tetragonal CsN3 (I4/mcm)
functional: MGGAC
calculated smallest direct gap: 4.994 eV

rhombohedral Ca3Sb2S4Te2 (R-3m), -1.5% biaxial strain parallel to (0001)
functional: HSE06+D3(BJ)
calculated smallest direct gap: 1.560 eV
energy relative to the unstrained cell: 3.847 meV/atom
mean in-plane stress, positive in tension: -1.687 GPa

hexagonal LiZrNO (P-6m2)
functional: r²SCAN50
calculated smallest direct gap: 5.571 eV

monoclinic LaScTa2O8 (C2), -3% biaxial strain parallel to (100)
functional: GGA-PBEsol
calculated smallest direct gap: 3.716 eV

rhombohedral CsIrTe2 (R-3m), under uniaxial strain of +1.5% in the [0001] direction
functional: r²SCAN
calculated smallest direct gap: 1.253 eV

rhombohedral Te2Se (R3m), -2% biaxial strain parallel to (0001)
functional: r²SCAN0
calculated smallest direct gap: 1.692 eV

trigonal CaRhO6I (P312)
functional: AM05
calculated smallest direct gap: 1.501 eV

trigonal Ba2SrS3 (P-3m1)
functional: evGW0@r²SCAN
calculated smallest direct gap: 4.308 eV

trigonal Ca3Zn5O8 (P3m1)
functional: GW (G0W0@HSE06)
calculated smallest direct gap: 3.229 eV

InGaS2 (Pmn21), -1.6% uniaxial strain along [010]
functional: HSE
calculated smallest direct gap: 2.938 eV

monoclinic In6Al2Sb5As3 (Cm)
functional: r²SCAN
calculated smallest direct gap: 0.272 eV

monoclinic Ba2AgAuO4 (C2/m)
functional: HSE
calculated smallest direct gap: 2.709 eV

orthorhombic ordered Cd0.5Zn0.5Te (Pmc21), +3% [100]/[001] shear strain
functional: OFR2
calculated smallest direct gap: 1.148 eV

wurtzite BP (P63mc), +2% uniaxial strain along [11-20]
functional: r²SCANh
calculated smallest direct gap: 3.250 eV
experimental value: BP (F-43m): smallest direct gap = 4.25 eV (film, photo- and electroreflectance)

AlBN2 (Cm), +1.5% biaxial strain in the (001) plane, other dimensions held
functional: r²SCAN+rVV10
calculated smallest direct gap: 4.029 eV

Ga3Al3P2Sb4 (P3m1)
functional: HSE
calculated smallest direct gap: 0.216 eV

Cd2SnSiP4 (I-4), +2.4% biaxial strain in the (110) plane
functional: r²SCAN
calculated smallest direct gap: 1.278 eV

KNaCdSnS4 (I-4)
functional: HSE
calculated smallest direct gap: 3.068 eV

InAl3Sb4 (Pmm2), -1.6% uniaxial strain along [100]
functional: HSE
calculated smallest direct gap: 1.544 eV

anatase (TiO2)
functional: GGA-PBEsol
calculated smallest direct gap: 2.414 eV
experimental value: smallest direct gap = 3.5 eV (anatase)

cubic NaAg3ZrSe4 (P-43m)
functional: WC
calculated smallest direct gap: 1.499 eV

B3 MgTe, ε_biax = -3% in the (111) plane, all other strains zero
functional: HSE
calculated smallest direct gap: 3.451 eV
experimental value: unstrained MgTe (F-43m): band gap = 3.6 eV

rhombohedral CsRbK2MgAs2 (R3m)
functional: HSE
calculated smallest direct gap: 1.077 eV
hole mass (harmonic mean over directions): 1.608 m_e

monoclinic Ba2MgCaSe4 (P2/m)
functional: WC
calculated smallest direct gap: 1.749 eV

CdAs2 (I4122), -2% biaxial strain in the (001) plane
functional: r²SCAN
calculated smallest direct gap: 1.086 eV

SrMg2N2 (P-3m1), -1% biaxial strain in the (0001) plane
functional: r²SCAN0
calculated smallest direct gap: 4.126 eV
energy relative to the unstrained cell: 2.334 meV/atom
mean in-plane stress, positive in tension: -2.534 GPa

cubic AlN (F-43m), at a pressure of 1.5 GPa
functional: HSE
calculated smallest direct gap: 5.637 eV
experimental value: AlN (F-43m): smallest direct gap = 5.93 eV (film, spectroscopic ellipsometry)

trigonal Mg4SnSiO8 (P3m1)
functional: GGA-PBEsol
calculated smallest direct gap: 2.952 eV

In3Al3NP5 (P3m1), +0.5% uniaxial strain along [1-100]
functional: HSE
calculated smallest direct gap: 0.289 eV
energy relative to the unstrained cell: 0.230 meV/atom
uniaxial stress, positive in tension: 0.657 GPa

cubic SiN2 (Pa-3), under uniaxial strain of +0.5% in the [110] direction
functional: HSE
calculated smallest direct gap: 7.319 eV

Ba2MgP2 (Cmc21)
functional: HSE
calculated smallest direct gap: 1.853 eV

SrAg6F8 (R-3)
functional: B3LYP
calculated smallest direct gap: 2.842 eV